Simulation summary

At the r²SCAN level, MgZn3SSe3 in Pm, monoclinic (biaxial ε_∥ = -2%, (001) plane) shows a hole mass (harmonic mean over directions) of 0.375 m_e, an energy relative to the unstrained cell of 4.440 meV/atom and a mean in-plane stress, positive in tension of -1.558 GPa.
In the lab, unstrained WSi2 (I4/mmm) shows a volume of 13.48 Å³/atom (diffraction). According to SevenNet-l3i5 (machine-learned potential), hexagonal WSi2 in P6222 (+0.8% biaxial strain in the (0001) plane) has a volume of 13.8 Å³/atom.
According to PBEsol, Al5BSb6 in P3m1, trigonal has a shear modulus (Hill average) of 29.44 GPa, a Young's modulus (Hill average) of 75.37 GPa, an elastic constant C11 of 96.28 GPa, an elastic constant C12 of 38.10 GPa, an elastic constant C13 of 29.66 GPa and an elastic constant C33 of 128.3 GPa.
At the PBEsol level, HfSiC2 in R3m, rhombohedral (remark: doubtful) shows an electron effective mass of 0.61 m_e.
According to PBE, LiCr2InF8 (lithium chromium indium fluoride) in I422, tetragonal (biaxial ε_∥ = +1.2%, (001) plane) has a volume of 12.4 Å³/atom.
At the PBEsol level, Li12Mn4SO11 in Amm2, orthorhombic (remark: not the ground state; doubtful) shows a largest spin moment on one atom of 2.893 μB.
When unstrained CdGa2Se4 (I-4) is measured, the electron mass is 0.14 m_e (single crystal, 13 K, analysis of measured exciton spectra). At the PBEsol level, defect chalcopyrite CdGa2Se4 in I-4, tetragonal (biaxial ε_∥ = -2%, (001) plane) shows an electron effective mass of 0.13 m_e.
At the PBEsol level, PbGeSSe in R3m, rhombohedral shows an elastic constant C33 of 67.79 GPa, an elastic constant C44 of 19.80 GPa, a Poisson's ratio (Hill average) of 0.297, a longitudinal speed of sound in a polycrystal of 3.456 km/s, a transverse speed of sound in a polycrystal of 1.856 km/s and an elastic Debye temperature of 215.0 K.
According to mBJ, CaZn3Te4 (calcium zinc telluride) in Amm2, orthorhombic (remark: doubtful) has a hole mass (harmonic mean over directions) of 0.618 m_e.
According to LDA, GeTiO3 in Pm-3m, cubic (remark: doubtful) has a hole mass (harmonic mean over directions) of 1.415 m_e.
According to PBEsol, Cr3SiO8 in Pmmm, orthorhombic (+1.6% strain applied along the [001] axis) has a calculated band gap of 0.00 eV.
According to PBE, Ba2SrTi3O9 in P4mm has a hole mass (harmonic mean over directions) of 1.276 m_e.
At the LDA level, In2GaAlAs4 (indium gallium aluminum arsenide) in R3m, rhombohedral (-0.75% strain applied along the [0001] axis) shows a mean transverse strain of 0.175 %.
According to optB88-vdW, a 2D sheet of PbSe (lead selenide) (biaxial strain ε_∥ = +1.2%) has an ionization potential of 4.81 eV.
At the PBEsol level, Y3Sc4GaN8 in Pmmm shows a shear modulus (Hill average) of 126.6 GPa and a Young's modulus (Hill average) of 311.0 GPa.
At the PBE level, InLiO in C2/m shows a formation energy of -1.10 eV/atom.
At the PW91 level, PdCu7 intermetallic in Pmm2, orthorhombic shows a density of states within about 0.2 eV of the Fermi level of 0.321 states/eV per atom.
According to PET-OMat-S (machine-learned potential), InAl5P2As4 in Pmm2, orthorhombic has a shear modulus (Hill average) of 38.91 GPa, a Young's modulus (Hill average) of 98.06 GPa, a Poisson's ratio (Hill average) of 0.260, a Vickers hardness (empirical estimate) of 5.876 GPa, a longitudinal speed of sound in a polycrystal of 5.771 km/s and a transverse speed of sound in a polycrystal of 3.287 km/s.
According to PBE, a 2D sheet of HfZrS4 (hafnium zirconium sulfide) (uniaxial ε = +2.4% along the shortest lattice translation) has an electron effective mass of 0.41 m_e.
At the PBE+D3(BJ) level, Mg2SnSiO6 in R3, rhombohedral (+3.6% strain applied along the [0001] axis) shows an energy relative to the unstrained cell of 9.627 meV/atom and a uniaxial stress, positive in tension of 8.383 GPa.
According to r²SCAN, K2MgH4 (potassium magnesium hydride) in I4/mmm, tetragonal (remark: without LO-TO splitting) has a highest zone-center phonon of 1186 cm-1.
Experiment gives unstrained CsBr (Pm-3m) a highest zone-centre phonon of 76.39 cm⁻¹ (measured phonon dispersion). According to LDA, B2 CsBr (biaxial ε_∥ = -1.2%, (110) plane) (remark: without LO-TO splitting) has a highest zone-center phonon of 93 cm-1.
According to PBE0, Cu4ICl3 in P-43m, cubic (biaxial ε_∥ = -2%, (111) plane) (remark: doubtful: the pseudopotential, basis or grid may have caused an error) has a calculated band gap of 2.29 eV.
According to LDA, H2O in P42nm, tetragonal (+1.2% strain applied along the [001] axis) (remark: doubtful) has a hole mass (harmonic mean over directions) of 1.821 m_e.
According to LDA, HfTe2 (hafnium telluride) in P-3m1, trigonal (-4.5% strain applied along the [1-100] axis) has a density of states within about 0.2 eV of the Fermi level of 0.339 states/eV per atom, a mean Fermi velocity of 5.853 10⁵ m/s, an energy relative to the unstrained cell of 14.58 meV/atom and a uniaxial stress, positive in tension of -3.653 GPa.
At the PBEsol level, a 2D sheet of TaS2 (tantalum sulfide) (biaxial strain ε_∥ = +1.5%) (remark: without LO-TO splitting) shows a highest zone-center phonon of 368 cm-1.
At the PBE level, Ti3V2Si3 in P63/mcm shows a formation energy of -0.75 eV/atom.
According to CHGNet 0.3.0 (machine-learned potential), AlB2-type TiB2 in P6/mmm (at 8 GPa) (remark: without LO-TO splitting) has a highest zone-center phonon of 615 cm-1.
According to PBE, ScAlIn2N4 (scandium aluminum indium nitride) in P2/m, monoclinic has a shortest distance from In to its first shell of neighbours of 2.280 Å and a longest distance from In to its first shell of neighbours of 2.368 Å.
According to PBEsol, SrPbZr2O6 (strontium lead zirconium oxide) in Amm2, orthorhombic has a hole mass (harmonic mean over directions) of 0.704 m_e.
At the GW (G0W0 from PBEsol) level, TiPtSi (titanium platinum silicide) in F-43m, cubic (+1% strain applied along the [001] axis) shows a calculated band gap of 1.23 eV.
At the PBE level, Sn5Ge4Pb in R3m shows a calculated band gap of 0.00 eV.